Computed values

revPBE run on B1 PbS finished: cell parameter a = 6.062 angstrom; vs experiment: a = 5.935 Å
PBEsol+U run on CuGd2O4 [I4/mmm, #139], r2SCAN+D3 geometry (remark: on the structure from r²SCAN+D3) finished: high-frequency dielectric constant = 6.91; vs experiment: electronic permittivity 5.9 (single crystal, in the basal plane, 300 K, infrared reflectance)
r2SCAN run on rutile FeF2 [P4_2/mnm, #136] finished: cohesive energy = 4.50 eV atom⁻¹; vs experiment: cohesive energy 4.29 eV per atom (heats of formation)
r2SCAN+rVV10 run on Ta5Ge3 [I4/mcm, #140] finished: cohesive energy = 7.18 eV atom⁻¹
MS2 run on monoclinic ThC2 finished: heat of formation = -0.23 eV atom⁻¹; vs experiment: formation enthalpy -117.2 kJ/mol (monoclinic, 298 K)
HSE06 run on cerussite (PbCO3) finished: cell parameter a = 6.234 angstrom, b = 5.186 angstrom, cell parameter along the c axis = 8.494 angstrom; vs experiment: a = 5.182, b = 8.495, c = 6.144 Å (aragonite type, single crystal, 300 K, Pmcn setting, single-crystal XRD, on the paper's own axes)
r2SCAN0 run on alpha-Al2O3 [R-3c] finished: calculated bandgap = 9.74 eV; vs experiment: band gap 8.8 eV (α, direct)
HISS run on ScNdO3 [Pnma, #62], r2SCAN-optimized structure (remark: 4f levels left out) finished: calculated bandgap = 7.06 eV; vs experiment: ScNdO3 (Pnma): band gap 5.52 eV (film, ellipsometry)
RPBE run on kyawthuite (BiSbO4) finished: cell parameter a = 12.299 angstrom, b = 5.012 angstrom, cell parameter along the c axis = 5.752 angstrom, β = 101.81 degrees; vs experiment: b = 4.889 Å (powder XRD, on the paper's own axes)
LAK run on CuBiOSe [P4/nmm, #129] finished: K0 = 71 GPa; vs experiment: bulk modulus 83 GPa (powder, synchrotron XRD in diamond anvil cell)
revTPSS run on Fe2Se3O9 [P6_3/m, #176] finished: mean atomic volume = 14.7 Å^3/atom; vs experiment: volume 14.04 Å³/atom (293 K, diffraction)
vdW-DF-cx run on TaPbSe2 [P-6m2, #187] finished: cell parameter a = 3.430 angstrom, cell parameter along the c axis = 9.372 angstrom; vs experiment: a = 3.44, c = 9.35 Å (diffraction)
BLYP run on CsCl-type TlBr [Pm-3m] (remark: of the electrons alone, at long wavelengths) finished: real part of the refractive index = 2.25, birefringence = 0.000; vs experiment: refractive index 2.418 (cubic, at 589 nm)
r2SCAN+D4 run on CdSb-type ZnSb finished: cell parameter a = 6.188 angstrom, b = 7.694 angstrom, cell parameter along the c axis = 8.096 angstrom; vs experiment: a = 6.205, b = 7.746, c = 8.103 Å (orthorhombic ZnSb, 300 K, powder XRD, on the paper's own axes)
AM05 run on Mn2Nb [P6_3/mmc, #194] finished: spin contribution to the Nb magnetic moment = 0.00 Bohr magnetons, spin contribution to the Mn magnetic moment = 0.00 Bohr magnetons
optB88-vdW run on full-Heusler SnTiRu2 finished: cell parameter a = 6.289 angstrom
HSE06+D3 run on orthorhombic OsB2 [Pmmn, #59] finished: C33 = 880 GPa, C44 = 244 GPa, C66 = 226 GPa
r2SCAN+D3 run on Gd2Ba3P4S16 [Pbcn, #60] finished: cell parameter a = 19.126 angstrom, b = 10.268 angstrom, cell parameter along the c axis = 12.652 angstrom; vs experiment: a = 19.127, b = 10.28, c = 12.648 Å (293 K, diffraction, on the paper's own axes)
revTPSS run on Rh3Ce [Pm-3m, #221] finished: mean atomic volume = 16.1 Å^3/atom; vs experiment: volume 16.28 Å³/atom (diffraction)
MACE-MPA-0 (a learned potential that was trained on PBE), at its own relaxed structure and not DFT's run on A15 Mo3Ga [Pm-3n] finished: mean atomic volume = 15.4 Å^3/atom; vs experiment: volume 15.05 Å³/atom (45 K, diffraction)
r2SCAN+DMFT at 600 K, paramagnetic run on BaV2O5(SeO3) [Pnma], on the r2SCAN structure finished: calculated bandgap = 2.50 eV; vs experiment: band gap 2.13 eV (powder, UV-vis diffuse reflectance)
PET-MAD (a learned potential that was trained on r2SCAN), at its own relaxed structure and not DFT's run on CaI2 [P-3m1, #164] finished: heat of formation = -1.87 eV atom⁻¹; vs experiment: formation enthalpy -1.847 eV/atom (CdI2 type, 298 K)
MACE-MPA-0 (a learned potential that was trained on PBE), at its own relaxed structure and not DFT's run on L12 Cu3Pd finished: heat of formation = -0.11 eV atom⁻¹
r2SCAN run on AlRe2 [I4/mmm, #139] finished: cell parameter along the c axis = 9.553 angstrom; vs experiment: a = 2.98, c = 9.58 Å (powder)